First-principles data

Boltzmann equation in r²SCAN, with Y's mass set to 175 gives KYMg$_{4}$S$_{6}$ [R$\bar{3}$m] (temperature: 300, mass of: Y, mass: 175.0) a wave-like tunneling fraction of the lattice thermal conductivity at 300 K from the Boltzmann transport equation in r2SCAN with the mass of one element altered of 1.69 %, a relative weight of four-phonon processes in the scattering of heat-conducting phonons at 300 K after changing the mass of one atomic species (r2SCAN Boltzmann transport) of 10.2 %, a Λ$_{50}$ at 300 K (phonon BTE, r2SCAN, mass of one element changed) of 29.1 nm, a κ$_{L}$ along a at 300 K (BTE, r2SCAN, one element's mass modified) of 11.30 W/m·K, a κ$_{l}$,b (300 K, BTE, r2SCAN, mass substitution on one element) of 11.30 W/m·K and a c-axis lattice thermal conductivity at 300 K from the Boltzmann transport equation in r2SCAN with the atomic mass of one element altered of 2.16 W/m·K.
DFT (r2SCAN) predicts that AgInTe2 [I-42d] has a ΔH$_{f}$ of -0.38 eV atom⁻¹. In the lab, it shows a formation enthalpy of -115.1 kJ/mol (powder, 298 K, solid-state EMF at 420-489 K).
r²SCAN+rVV10 predicts that BiHgSe [P$\bar{3}$m1] has a shear modulus of elasticity of 7 GPa and a modulus of elasticity in tension of 19 GPa.
phonons at Γ and the response to a field (r²SCAN) gives marcasite RuP$_{2}$ an AMSET input static dielectric constant ε$_{0}$ of 28.5 and a polar phonon effective energy ħω_eff of 49 meV.
DFT (r2SCAN) predicts that Tl$_{12}$GeO$_{4}$(TeO$_{3}$)$_{4}$ [I$\bar{4}$3m] has a calculated Kane energy parameter of the lowest vertical band-to-band transition of 0.46 eV.
r²SCAN+U predicts that BaCo2Mn2O8 [C2/m] has a shear modulus of elasticity of 48 GPa and a modulus of elasticity in tension of 123 GPa.
a fit to the RPA's screening (on r²SCAN's bands) predicts that LiVO$_{3}$ [P2$_{1}$] has a screening wavenumber of 1.27 Å⁻¹.
DFT (r2SCAN) gives BaTb$_{2}$PdO$_{5}$ [Pnma] a shear modulus of elasticity of 59 GPa and a modulus of elasticity in tension of 152 GPa.
the Bethe-Salpeter equation (on r²SCAN's bands) gives Cs$_{2}$MgP$_{2}$O$_{6}$ [R$\bar{3}$m] a Bethe-Salpeter binding energy E$_{b}$ of the first singlet exciton of 0.765 eV, an energy of the first non-dark singlet exciton relative to the lowest singlet of 0.000 meV and a singlet–triplet energy gap ΔE$_{ST}$ of 848.2 meV.
DFT (r2SCAN) gives Ti$_{6}$C$_{5}$ [C2/m] a magnetic moment of 0.00 μ_B/atom.
DFT (r2SCAN) gives Nb$_{6}$AuIn [Pmna] a ΔH$_{f}$ of -0.09 eV atom⁻¹.
anisotropic Eliashberg theory in r²SCAN gives In$_{3}$O [P$\bar{3}$m1] (spin-orbit: if heavy) an anisotropic Eliashberg T$_{c}$ (r2SCAN, with any spin-orbit correction) of 6.2 K.
r²SCAN+rVV10 gives RaPtBi [P$\bar{6}$m2] a ΔH$_{f}$ of -0.77 eV atom⁻¹.
r²SCAN+rVV10 predicts that Zr$_{2}$CS$_{2}$ [P$\bar{3}$m1] has a density of 4.65 g cm⁻³, an energy relative to the most stable decomposition products of 189 meV per atom, a cohesive energy (E$_{coh}$) of 6.56 eV atom⁻¹ and a density of states at the Fermi level of 0.17 per eV per atom.
DFT (r2SCAN) gives the (100) surface plane of ordered Hf$_{0.5}$Ti$_{0.5}$N [Fd$\bar{3}$m] a surface energy of 1.52 J m-2.
G0W0@r²SCAN gives Sc$_{3}$TaN$_{4}$ [P6$_{3}$/mmc] (start: r²SCAN) a Fermi-level renormalisation factor Z from single-shot GW on r²SCAN of 0.70, a band narrowing at E$_{F}$ from r2SCAN to G0W0 of -22 % and a G0W0 occupied bandwidth (r2SCAN starting point) of 8.07 eV.
DFT (r2SCAN) gives Ba$_{17}$O$_{16}$ [I4/m] a smallest principal value of ħω_p of 1.43 eV, a ratio of the second-largest to the largest principal plasma energy of 0.59, a planar-surface α$_{s}$ of 84 %, a plasmonic FOM (−Re ε/Im ε) at 1550 nm of 1.90, a reflectivity at 1550 nm of 31 % and a reflectance contrast between polarisations at 1550 nm of 80 points.
DFT (r2SCAN) gives CoNiBe$_{2}$ [I4/mmm] a magnetic moment of 0.00 μ_B/atom.
DFT (PBEsol) predicts that ScMg$_{9}$N$_{2}$ [R3m] has an atomic volume of 18.7 A^3/atom.
DFT (r2SCAN) gives Zr$_{3}$SiO$_{8}$ [I$\bar{4}$2m] a static ε$_{r}$ of 21.1.
DFT (r2SCAN) predicts that the (001) surface plane of BaAgP$_{3}$ [P2$_{1}$2$_{1}$2$_{1}$] has a VBM depth below vacuum of 4.39 eV.
DD-r²SCANH with spin-orbit coupling predicts that RbNaMgBr2Cl2 [Pmc21] has a calculated E$_{gap}$ of 6.97 eV.
Meep, on r²SCAN with the gap of HSE06 predicts that Bi4WO8Te [Pnc2] (gap: HSE06) has a mask's best-focus shift between two pitches of 5.9 nm and a photomask dense-line image contrast of 96.6 %.
Boltzmann equation in the hybrid HSE06 gives Y$_{5}$Bi$_{2}$O$_{6}$F$_{9}$ [C2] (temperature: 300) an average lattice thermal conductivity at 300 K from the Boltzmann transport equation (HSE06) of 1.45 W/m·K, a HSE06 average phonon linewidth-to-frequency ratio at 300 K of 5.5 % and a proportion of κ$_{lat}$ carried by interband phonon tunnelling at 300 K in HSE06 of 53 %.
DFT (r2SCAN) predicts that Li4Be3B3 [Im-3m] has a shear modulus of elasticity of 44 GPa and a modulus of elasticity in tension of 112 GPa.
DFT (r2SCAN) predicts that LaZn$_{10}$Al [I4$_{1}$/amd] has a ΔH$_{f}$ of -0.26 eV atom⁻¹.
r²SCANh gives Co3TiO8 [P21/c] (remark: the magnetic order is undecided) a maximum atomic magnetic moment μ$_{max}$ of 0.63 μ_B, a saturation magnetization of 0.33 T and a ferromagnetic stabilization energy relative to the lowest competing magnetic order of 1 meV per magnetic atom.
r²SCAN with independent particles and G0W0's gap, at 589 nm predicts that CaMg$_{2}$P$_{2}$ [P$\bar{3}$m1] has an optical birefringence at λ = 589 nm (provided ħω is below the direct bandgap) of 0.060 and an index of refraction at λ = 589 nm (if hν is below the direct bandgap) of 2.72.
phonons at Γ and the response to a field (r²SCAN+rVV10) predicts that ordered In$_{0.5}$Al$_{0.5}$Sb [I$\bar{4}$2d] (temperature: 300, carriers: electrons, doping: 19) has an AMSET input static dielectric constant ε$_{0}$ of 13.8 and a polar phonon effective energy ħω_eff of 24 meV.
r²SCAN+rVV10 gives ZnIn$_{3}$AsSe$_{4}$ [R3m] a static ε$_{r}$ of 9.8.
Boltzmann equation in r²SCAN predicts that GaGe$_{2}$Si$_{4}$As [Pmm2] (temperature: 300) has a r2SCAN direction-averaged lattice thermal conductivity κ$_{L}$ at 300 K of 50.0 W/m·K, a κ$_{lat}$ along the lowest-conductivity axis (T = 300 K, BTE, r²SCAN) of 39.70 W/m·K, a lattice thermal conductivity anisotropy ratio κ$_{max}$/κ$_{min}$ at 300 K (BTE, r2SCAN) of 1.48, a r2SCAN BTE mode-averaged phonon linewidth normalized by frequency at 300 K of 0.40 % and a coherence fraction κ$_{C}$/(κ$_{P}$ + κ$_{C}$) at 300 K from r2SCAN BTE calculations of 0.16 %.
HSE06+D3 gives Ba$_{3}$MgCd$_{5}$As$_{6}$ [P31m] a magnetic moment of 0.00 μ_B/atom.